compound	symmetry	system	method	remark	result	experiment
rhombohedral KIO3	R3m	-	GGA-PBE	-	ΔHf -0.9 eV per atom	KIO3 (P1): formation enthalpy -508.4 kJ/mol, or -1.054 eV/atom (298 K)
TiCl2F	P4_2/mmc	-	r2SCAN+U+rVV10	the magnetic order is undecided	magnetic moment per atom 0.2 μ_B/atom	-
Pd6Mn7Ge5	P-62m	-	r2SCAN meta-GGA	-	density 8.28 g/cm3; E_compound − E_competing phases 40 meV atom⁻¹; atomisation energy per atom 4.07 eV per atom; N(EF) 0.33 per eV per atom	-
CoTeO4	I41md	-	HSE06 hybrid DFT	-	magnetic moment per atom 0.0 μ_B/atom	-
NiK2F6	Fm-3m	-	r2SCAN+U	-	ΔHf -2.4 eV per atom	formation enthalpy -1963 kJ/mol (at 298 K, by solution calorimetry)
hollandite Cr4RbO8	-	-	r2SCAN+U	-	ΔHf -2.2 eV per atom	-
BOF	P4_1	-	r2SCAN0	-	computed energy gap 10.0 eV	-
K2BaFeS4	C2	-	r2SCAN meta-GGA	-	maximum atomic magnetic moment μ_max 3.10 Bohr magnetons; μ0M 0.00 T; ferromagnetic stabilization energy relative to the lowest competing magnetic order -2 meV per magnetic atom	-
Cd2Pt4Gd	I4/mmm	-	r2SCAN meta-GGA	-	magnetic moment per atom 1.0 μ_B/atom	-
SnTl2Li2Te4	Fmm2	-	derived from G₀W₀@HSE06	-	G₀W₀ quasiparticle gap opening relative to HSE06 0.44 eV	-
CrNiLi4N4	P2/c	-	r2SCAN meta-GGA	-	mean atomic volume 10 Å³/atom	-
KScSe2	P-3m1	-	r2SCAN+rVV10	-	ΔHf -1.9 eV per atom	-
PdCl3	C2/c	gap: HSE06, wavelength: 589, thickness: 500	r2SCAN+rVV10	-	computed Kane energy parameter of the lowest vertical band-to-band transition 0.46 eV	-
Tl7Mn2F11	Pmm2	-	r2SCAN+U	-	computed energy gap 2.3 eV	-
SnAu2HgSe4	I222	-	HSE06 hybrid DFT	-	computed lowest direct bandgap 1.39 eV	-
beta-As2Te3	-	-	GGA-PBE	-	mean atomic volume 30 Å³/atom	As2Te3 (C2/m): volume 28.47 Å³/atom (diffraction)
Sr2C6(CO3)Cl2	Amm2	-	r2SCAN+rVV10	-	magnetic moment per atom 0.0 μ_B/atom	-
PtLi2As2	P2_1/c	-	r2SCAN+rVV10	-	mean atomic volume 17 Å³/atom	-
hexagonal AlYO3	-	-	GGA-PBE	-	density 4.53 g/cm3; E_compound − E_competing phases 95 meV atom⁻¹; atomisation energy per atom 6.62 eV per atom	AlYO3 (perovskite, Pnma): density 5.37 g/cm³ (single crystal)
TaI2Cl3	Pmmn	-	r2SCAN+D4	-	ΔHf -1.2 eV per atom	-
Pa3Sn4	I-43d	-	the learned potential PET-MAD, at its own relaxed structure and not DFT's	-	mean atomic volume of the MLFF-optimized structure 27.37 Å³/atom; E_f (MLIP energies, MLIP-relaxed geometries) -0.285 eV per atom; formation energy with respect to competing phases, with relaxations and energies from the same ML interatomic potential 162 meV atom⁻¹	-
BaSr2S3	P63/mmc	-	PET-MAD, harmonic, on a structure that the potential relaxed and DFT didn't	-	lowest Γ-point optical phonon frequency from a machine-learned potential (negative if imaginary) 45 1/cm; maximum phonon frequency at Γ from a machine-learned interatomic potential (no NAC) 281 1/cm; lowest cell-doubling zone-boundary phonon frequency (MLIP, imaginary modes shown as negative) 23 1/cm; largest imaginary phonon frequency from a machine-learning potential (given as negative, 0 if none) 0 1/cm; upper limit of the phonon spectrum predicted by an ML potential 284 1/cm; average vibrational frequency calculated with a machine-learned force field 151 1/cm	-
CoO	C222_1	-	r2SCAN+U	-	density 6.42 g/cm3	CoO (Fm-3m): density 6.46 g/cm³
rutile-type CrO2	-	double counting: following, kelvin: 600	PBEsol+DMFT at 600 K, paramagnetic	-	computed paramagnetic-phase band gap from dynamical mean-field theory 0.0 eV; largest screened local moment along one axis from paramagnetic DMFT 1.9 Bohr magnetons; largest instantaneous local magnetic moment along one axis from DMFT 2.36 Bohr magnetons	-
Sc3Hf2Si3	Cmcm	-	r2SCAN meta-GGA	-	ΔHf -0.8 eV per atom	-
Rh2PtO4	R-3m	-	r2SCAN+rVV10	-	ΔHf -0.7 eV per atom	-
CoPt3	Pm-3m	-	GGA-PBE	-	computed energy gap 0.0 eV	-
BeNdRbO3	P6_3/mmc	-	HSE06 hybrid DFT	4f levels left out	computed energy gap 4.4 eV	-
Al2LiNaSe4	I-4	-	a learned potential, harmonic, on a structure that the potential relaxed and DFT didn't	-	lowest Γ-point optical phonon frequency from a machine-learned potential (negative if imaginary) 69 1/cm; maximum phonon frequency at Γ from a machine-learned interatomic potential (no NAC) 387 1/cm; lowest cell-doubling zone-boundary phonon frequency (MLIP, imaginary modes shown as negative) 29 1/cm; largest imaginary phonon frequency from a machine-learning potential (given as negative, 0 if none) 0 1/cm; upper limit of the phonon spectrum predicted by an ML potential 430 1/cm; average vibrational frequency calculated with a machine-learned force field 206 1/cm	-
SnPd3	Pm-3m	-	BEEF-vdW	-	mean atomic volume 17 Å³/atom	volume 15.61 Å³/atom (diffraction)
PdCs2I2Cl4	I4/mmm	-	r2SCAN+rVV10	-	density 4.43 g/cm3; E_compound − E_competing phases -26 meV atom⁻¹; atomisation energy per atom 2.94 eV per atom	-
WVRbCl6	P3m1	-	r2SCAN+U	-	magnetic moment per atom 0.0 μ_B/atom	-